Computed values

monoclinic Au2 Hg1 S2 (space group C2/c) / HSE06 / calculated E<sub>g</sub>: 2.74 eV
rhombohedral Ir1 Os2 Rh2 (space group R-3m) / r2SCAN / K<sub>0</sub>: 352 GPa
trigonal Li3 Pd2 Sc3 Sn3 (space group P3m1) / r2SCAN / magnetic moment per atom: 0.00 μB per atom
PrOs2Si2 (space group I4/mmm) / r2SCAN (remark: 4f moments left out) / magnetic moment per atom: 0.00 μB per atom
orthorhombic Cu1 Ti1 Zr1 (space group Cmcm) / PBE / magnetic moment per atom: 0.00 μB per atom
palmierite-type Ba<sub>3</sub>Nb<sub>2</sub>O<sub>8</sub> (space group R-3m) / G0W0 with the Bethe-Salpeter equation (from r²SCAN) / calculated G0W0+BSE optical gap: 5.73 eV / G0W0-BSE energy of the first direct exciton: 5.81 eV / calculated E<sub>b</sub> of the optical-gap exciton: 0.90 eV
Cu2OCl2 (space group Fddd) / r2SCAN / magnetic moment per atom: 0.00 μB per atom
monoclinic In1 K1 Sc2 Te4 (space group C2/m) / r²SCAN with spin-orbit coupling / valence-band-edge spin splitting calculated with r²SCAN: 0.000 meV / valence-band-edge Rashba constant calculated with r²SCAN: 0.00 eV Å / r2SCAN spin splitting at the conduction band minimum: 0.000 meV / r2SCAN Rashba coefficient α<sub>R</sub> at the CBM: 0.00 eV Å / valley splitting energy at the top of the valence band with the r2SCAN meta-GGA: 0.000 meV
CaSnF4 (space group P4/nmm) / HSE06+D3 / calculated smallest direct band-gap energy E<sub>g</sub>,dir: 4.52 eV / ρ<sub>calc</sub>: 4.48 g/cm^3 / energy above the convex hull of competing phases: 107 meV per atom
orthorhombic Cr1 Ge1 Mn1 O6 (space group Pnc2) / r²SCAN+U / magnetic moment per atom: 0.00 μB per atom
monoclinic B4 Ce1 Os5 (space group P2/m) / r2SCAN / V/N: 12.4 Å³/atom
Cu2GaS2Br (space group I-4m2) / r²SCAN+rVV10 / K<sub>0</sub>: 74 GPa
rhombohedral Mn1 O7 V2 (space group R-3) / r2SCAN / formation energy per atom: -2.33 eV atom⁻¹
tetragonal Na4 O5 W1 (space group I4) / r2SCAN / formation energy per atom: -2.17 eV atom⁻¹
rhombohedral Cu1 Li1 Ni2 O6 (space group R3) / r²SCAN+rVV10 / V/N: 8.7 Å³/atom
rhombohedral La1 N2 U1 (space group R-3m) / PBE / formation energy per atom: -1.34 eV atom⁻¹
monoclinic Ca5 Pd3 Sb2 (space group P2<sub>1</sub>/m), treated as non-magnetic / r²SCAN+rVV10 / V/N: 24.2 Å³/atom
orthorhombic B4 Fe2 Mn1 (space group Immm) / r2SCAN / magnetic moment per atom: 0.00 μB per atom
orthorhombic manganese dioxide (space group Pbcn) / r2SCAN / largest local moment: 2.37 Bohr magnetons / magnetisation μ<sub>0M</sub>: 0.00 T / energy gain of the FM state over the most stable alternative spin configuration: -47 meV per magnetic atom; vs lab value: MnO2 (P42/mnm): ordered moment = 2.34 μB (for Mn)
cubic Fe4 Lu1 Sc1 (space group F-43m) / r2SCAN / calculated E<sub>g</sub>: 0.00 eV
CrRh2O6 (space group P42/mnm) / r2SCAN / largest local moment: 1.76 Bohr magnetons / magnetisation μ<sub>0M</sub>: 0.01 T / magnitude of the spin polarisation P at the Fermi energy: 9 % / energy gain of the FM state over the most stable alternative spin configuration: 30 meV per magnetic atom
orthorhombic Ca1 Fe3 O5 (space group Cmcm) / r²SCAN+U+rVV10 / formation energy per atom: -2.05 eV atom⁻¹
monoclinic Co2 Cu4 K3 S6 (space group C2/m) / r2SCAN / ρ<sub>calc</sub>: 3.90 g/cm^3 / cohesive energy of the solid: 3.76 eV atom⁻¹ / density of states at the Fermi energy: 0.526 per eV per atom
K2ReF6 (space group Fm-3m) / PBE / ρ<sub>calc</sub>: 3.92 g/cm^3 / energy above the convex hull of competing phases: 22 meV per atom / cohesive energy of the solid: 4.31 eV atom⁻¹